{"formula": "Mg2C3 (dimagnesium tricarbide)", "sg": "C2/m", "case": "point defect P_C (5-fold site), site fraction 1/24", "xc": "r2SCAN", "lattice constant a [Å]": 4.806, "unit-cell parameter b [Å]": 4.737, "lattice parameter c [Å]": 5.105, "mean separation between the doped site and its nearest neighbour (NN) [Å]": 1.821, "ΔV_atom/V_atom [%]": 3.587}
{"formula": "In5GaTeSe5", "case": "2D sheet", "xc": "r2SCAN", "lattice constant a [Å]": 4.042, "unit-cell parameter b [Å]": 20.98, "thickness d from the bottommost to the topmost atom [Å]": 5.580}
{"formula": "BiSbAs2", "sg": "Pm", "xc": "r2SCAN", "lattice constant a [Å]": 4.460, "unit-cell parameter b [Å]": 4.127, "lattice parameter c [Å]": 6.081, "D_calc [g/cm3]": 7.170, "average nearest-neighbor distance [Å]": 2.738, "avg. distance from As to its 6 NNs [Å]": 3.062}
{"formula": "ZrTiMo2C4", "sg": "P-1", "case": "Hf substituting for Zr, 1 in 4", "xc": "r2SCAN", "lattice constant a [Å]": 3.103, "unit-cell parameter b [Å]": 5.431, "lattice parameter c [Å]": 5.459, "average of the 6 shortest interatomic distances from the doping site [Å]": 2.260, "ΔV_atom/V_atom [%]": -0.288}
{"formula": "AgBO2 (silver metaborate)", "sg": "C2/c", "xc": "HSE06", "lattice constant a [Å]": 6.193, "unit-cell parameter b [Å]": 8.546, "lattice parameter c [Å]": 4.043, "D_calc [g/cm3]": 4.980, "average nearest-neighbor distance [Å]": 1.650, "β (conventional cell) [degrees]": 110.1}
{"formula": "RbAuO", "sg": "I4/mmm", "xc": "HSE06", "lattice constant a [Å]": 10.04, "lattice parameter c [Å]": 5.882, "D_calc [g/cm3]": 6.683, "average nearest-neighbor distance [Å]": 2.314, "avg. distance from Rb to its 4 NNs [Å]": 2.922}
{"formula": "Sc2IrNi3", "sg": "R-3m", "xc": "r2SCAN", "lattice constant a [Å]": 4.836, "lattice parameter c [Å]": 12.59}
{"formula": "MgZnO2", "sg": "C222", "xc": "HSE06", "lattice constant a [Å]": 4.539, "unit-cell parameter b [Å]": 13.76, "lattice parameter c [Å]": 4.563}
{"formula": "BaMgAu2Ga", "sg": "I-4m2", "xc": "r2SCAN", "lattice constant a [Å]": 4.457, "lattice parameter c [Å]": 12.09, "D_calc [g/cm3]": 8.647, "average nearest-neighbor distance [Å]": 2.857, "min. internuclear distance [Å]": 2.699}
{"formula": "MgLa2Al7", "sg": "P-4m2", "case": "Ga substituting for Al (site 1 of 5), 1 in 28", "xc": "r2SCAN", "lattice constant a [Å]": 4.384, "lattice parameter c [Å]": 11.33, "average of the 8 shortest interatomic distances from the doping site [Å]": 2.906, "ΔV_atom/V_atom [%]": -0.221}
{"formula": "Sc2Ru3Ni", "sg": "R-3m", "xc": "r2SCAN", "lattice constant a [Å]": 5.085, "lattice parameter c [Å]": 12.43}
{"formula": "VMo2CrN4", "sg": "P3m1", "case": "Ta substituting for V, 1 in 4", "xc": "PBEsol", "lattice constant a [Å]": 2.791, "lattice parameter c [Å]": 10.86, "average of the 6 shortest interatomic distances from the doping site [Å]": 2.114, "ΔV_atom/V_atom [%]": 1.871}
{"formula": "TiIrSi", "sg": "Pnma", "case": "point defect Sn_Ir, site fraction 1/8", "xc": "r2SCAN", "lattice constant a [Å]": 6.315, "unit-cell parameter b [Å]": 3.837, "lattice parameter c [Å]": 7.308, "average of the 4 shortest interatomic distances from the doping site [Å]": 2.598, "ΔV_atom/V_atom [%]": 2.078}
{"formula": "Na2AgP", "sg": "Cmcm", "case": "point defect Ca_Na, site fraction 1/16", "xc": "r2SCAN", "lattice constant a [Å]": 8.614, "unit-cell parameter b [Å]": 7.134, "lattice parameter c [Å]": 5.584, "average of the 15 shortest interatomic distances from the doping site [Å]": 3.354, "ΔV_atom/V_atom [%]": -0.041}
{"formula": "Ti2In", "sg": "Cmcm", "xc": "r2SCAN", "lattice constant a [Å]": 3.128, "unit-cell parameter b [Å]": 14.56, "lattice parameter c [Å]": 4.846, "D_calc [g/cm3]": 6.337, "average nearest-neighbor distance [Å]": 2.813, "min. internuclear distance [Å]": 2.782}
{"formula": "Sr7Au3", "sg": "P6_3mc", "xc": "r2SCAN", "lattice constant a [Å]": 11.09, "lattice parameter c [Å]": 7.238, "measured": "a = 11.07, c = 7.161 Å (diffraction)"}